Cs4CdAs14 (P21/c): calculated and measured properties

Volume: lab: 33.59 Å³/atom (200 K, diffraction) | calculated: r2SCAN+rVV10 33.51 Å³/atom